Calculated properties

| compound | space group | system | functional | remark | result | measured |
|---|---|---|---|---|---|---|
| Na6 O8 Sn1 W1 | P2, monoclinic | - | DFT (PBEsol) | - | lowest zone-centre optic mode frequency (negative when imaginary) 68.11 cm^-1 | - |
| As1 K1 Mg1 | P4/nmm, tetragonal | (100) biaxial strain, ε = +3% | PW91 | - | lowest zone-centre optic mode frequency (negative when imaginary) 89.12 cm^-1 | - |
| PtMoSe4 | P2/m | - | GFN1-xTB (tight binding) | doubtful: it relaxed to a cell whose proportions differ from the given one's by over 8% | lowest zone-centre optic mode frequency (negative when imaginary) 26.54 cm^-1 | - |
| Cu1 Ga1 Pt1 | F$\bar{4}$3m, cubic | - | MACE-MPA-0 (machine-learned potential) | - | lowest zone-centre optic mode frequency (negative when imaginary) 105.0 cm^-1 | - |
| lithium metaarsenite (LiAsO$_2$) | R$\bar{3}$m, rhombohedral | - | SevenNet-l3i5+D3(BJ) (machine-learned potential) | - | lowest zone-centre optic mode frequency (negative when imaginary) -266.9 cm^-1 | - |
| marcasite-type RuAs2 | Pnnm | +1.5% uniaxial strain along [010] | r2SCAN meta-GGA | - | lowest zone-centre optic mode frequency (negative when imaginary) 134.1 cm^-1 | - |
| ordered In$_{0.25}$Ga$_{0.25}$Al$_{0.5}$N | P3m1, trigonal | - | DFT (PBEsol) | - | lowest zone-centre optic mode frequency (negative when imaginary) 82.63 cm^-1 | - |
| indium monotelluride (InTe) | - | 2D sheet | DFT (PBEsol) | - | lowest zone-centre optic mode frequency (negative when imaginary) 31.41 cm^-1 | - |
| YAl3O6 | R3 | - | MACE-MPA-0 (machine-learned potential) | - | lowest zone-centre optic mode frequency (negative when imaginary) 160.6 cm^-1 | - |
| S2 Sn3 Te1 | P$\bar{3}$m1, trigonal | keeping the Pb$_3$S$_2$Te lattice | PET-MAD-S 1.6 (machine-learned potential) | - | lowest zone-centre optic mode frequency (negative when imaginary) -101.9 cm^-1 | - |
| titanium orthosilicate (TiSiO$_4$) | Cmmm, orthorhombic | - | DFT (PBE) | doubtful | lowest zone-centre optic mode frequency (negative when imaginary) 25.36 cm^-1; average high-frequency dielectric constant 5.749 | - |
| ordered AlSb$_{0.5}$As$_{0.5}$ | P$\bar{4}$m2, tetragonal | - | DFT (PBE) | - | lowest zone-centre optic mode frequency (negative when imaginary) 78.95 cm^-1 | - |
| Pt4GeSi3 | Pm | - | DFT (PBEsol) | - | lowest zone-centre optic mode frequency (negative when imaginary) 19.35 cm^-1 | - |
| fluorite-type cobalt disilicide | - | -3% biaxial (001) strain at constant perpendicular cell length | r2SCAN meta-GGA | - | lowest zone-centre optic mode frequency (negative when imaginary) 361.1 cm^-1 | - |
| hcp nickel | - | (11$\bar{2}$0) biaxial strain, ε = -1.6% | CHGNet 0.3.0 (machine-learned potential) | - | lowest zone-centre optic mode frequency (negative when imaginary) 150.9 cm^-1 | - |
| Ruddlesden-Popper Sr2TiO4 | I4/mmm | +2% biaxial strain in the (110) plane, other dimensions held | DFT (PBE) | - | lowest zone-centre optic mode frequency (negative when imaginary) -60.94 cm^-1; average high-frequency dielectric constant 4.997; mean long-wavelength refractive index 2.236 | unstrained Sr2TiO4 (I4/mmm): electronic permittivity = 4.5 (powder, infrared reflectivity fit) |